formula & symmetry & theory & result & measured \\
\hline
Ca2SnSrTe4 & R-3m & HSE06 & computed smallest direct gap 1.24 eV; computed electronic band gap E_g with SOC included 1.04 eV & - \\
O5Se2 & P21/c & r2SCAN+rVV10 & average volume per atom 15.2 A^3/atom & volume 15.85 Å³/atom (diffraction) \\